Simulation summary

We ran rev-vdW-DF2 on Bi$_7$SbO$_4$S$_8$ (I4mm, No. 107) and found that its volume is 21.8 Å³ per atom.
We ran DFT (r2SCAN) on the (11$\bar{2}$0) surface plane of ordered Mg$_{0.5}$Cd$_{0.5}$S$_{0.5}$Se$_{0.5}$ (P3m1, No. 156) (10.4 Å film) and found that its calculated band gap is 2.69 eV.
We ran hybrid DFT (HSE06) on a neutral vacant Se site (site 5 of 6) in RaGa$_2$SiSe$_6$ (P1, No. 1) (30-atom cell) and found that its calculated widest gap near the Fermi level is 2.904 eV and its calculated gap between filled and empty levels is 2.904 eV.
We ran hybrid DFT (HSE06) on the (100) surface plane of IrAu$_2$Zn$_5$ (I4/mmm, No. 139) (8.0 Å film) and found that its density of states within about 0.2 eV of the Fermi level is 0.220 states/eV per atom.
When InGa$_5$Sb$_3$BiAs$_2$ (Pm, No. 6) is calculated with DFT-PBEsol, the volume is 27.9 Å³ per atom.
We ran DFT (r2SCAN) on a neutral Cu-on-Co antisite (next to 9 Co and 3 Cu) in Co$_2$AgCu (Cm, No. 8) (36-atom cell) and found that its mean outward shift of the defect site's first shell of neighbours is 0.027 Å and its largest shift of a host atom is 0.046 Å.
We ran DFT (r2SCAN) on SrNi2Si (Pmmn) and found that its lattice constant a is 3.993 Å, its lattice constant b is 6.480 Å, its lattice constant c is 5.673 Å, its density is 5.274 g/cm³, its mean distance to the nearest neighbour is 2.491 Å and its shortest distance between two atoms is 2.324 Å. In the lab, it shows a = 4.03, b = 6.512, c = 5.684 Å (X-ray diffraction, on the paper's own axes).
We ran BEEF-vdW on SrCaIrPtSn$_4$ (Amm2, No. 38) and found that its density of states within about 0.4 eV of the Fermi level is 0.419 states/eV per atom.